DFT results

Compound & Symmetry & Functional & Remark & Calculated energy gap [eV] & experimental value \\
\hline
Na2AgP & P63/mmc & DFT (r2SCAN) & - & 0.00 & - \\
Mg$_4$Zn$_{12}$TeS$_{15}$ & R3m & evGW0 & - & 3.93 & - \\
LiIn(IO3)4 & P-1 & hybrid DFT (HSE06) & - & 4.71 & band gap = 4.27 eV (optical diffuse reflectance) \\
MgHgTe$_2$ & I-42d & DD-r²SCANH with spin-orbit coupling & - & 1.57 & - \\
Mg3Ga2Se6 & R3 & DFT (r2SCAN) & - & 1.83 & - \\
aluminium tantalate & P2/c & hybrid DFT (HSE06) & - & 5.31 & - \\
YSc$_5$N$_6$ & C2/m & DD-r²SCANH with spin-orbit coupling & - & 0.93 & - \\
Mg$_2$Al$_2$S$_5$ & P-3m1 & hybrid DFT (HSE06) & - & 2.94 & - \\
Ca$_3$MgS$_4$ & P4/mmm & r²SCAN+rVV10 & - & 2.74 & - \\
olivine cadmium orthogermanate & - & HSEsol & - & 2.80 & band gap = 3.15 eV (powder, photoelectrolysis spectra) \\
NaTbSe$_2$ & R-3m & hybrid DFT (HSE06) & 4f levels left out & 2.63 & - \\
CoSbSe & P2$_1$3 & hybrid DFT (HSE06) & - & 1.20 & - \\
Ta$_3$Cr$_3$N & Fd-3m & DFT (r2SCAN) & - & 0.00 & - \\
IrMoSb$_4$C$_6$O$_6$F$_{26}$ & P1 & hybrid DFT (HSE06) & - & 2.26 & - \\
CdAlSbS & R3m & hybrid DFT (HSE06) & - & 1.04 & - \\
Ca2SbH & P4/nmm & hybrid DFT (HSE06) & - & 1.00 & - \\
RbZnCl$_3$ & P2$_1$ & DD-RSH-CAM with spin-orbit coupling & - & 8.68 & - \\
α-NaVO3 & C2/c & hybrid DFT (HSE06) & - & 4.87 & band gap = 3.1 eV (powder, 295 K, diffuse reflectance) \\
praseodymium zirconate & Fd-3m & hybrid DFT (HSE06) & 4f levels left out & 5.35 & - \\
monazite-type strontium selenate & - & hybrid DFT (HSE06) & - & 5.92 & - \\
Ga$_2$Si$_2$O$_7$ & P-1 & DD-r²SCANH with spin-orbit coupling & - & 7.77 & - \\
alpha-Al$_4$SiC$_4$ & - & r²SCAN+rVV10 & - & 1.43 & band gap = 2.5 eV (hexagonal wurtzite-type Al4SiC4, phase modulated spectroscopic ellipsometry) \\
Mg$_7$Al$_{22}$O$_{40}$ & Cm & hybrid DFT (HSE06) & - & 4.75 & - \\
In$_{31}$SbSe$_{32}$S$_{16}$ & Cm & HSEsol & - & 1.96 & - \\
MgHg$_3$S$_4$ & P-43m & an optimally tuned hybrid with spin-orbit coupling & - & 1.58 & - \\
Zr$_3$SnO$_8$ & P-43m & G0W0 with spin-orbit coupling & - & 6.07 & - \\
Gd$_3$Te$_4$ & I-43d & hybrid DFT (HSE06) & - & 0.00 & - \\
hexagonal gallium(II) telluride & - & hybrid DFT (HSE06) & - & 0.89 & GaTe (P63/mmc): smallest direct gap = 1.45 eV (film, optical transmission) \\
NaNdFeWO6 & P21 & r²SCAN+U & 4f levels left out & 2.03 & - \\
PmBi$_2$ & Pnma & hybrid DFT (HSE06) & 4f levels left out & 0.00 & - \\
thortveitite-type indium disilicate & - & r²SCANh & - & 4.59 & - \\
zinc thiogallate & P-42m & hybrid DFT (HSE06) & - & 3.24 & - \\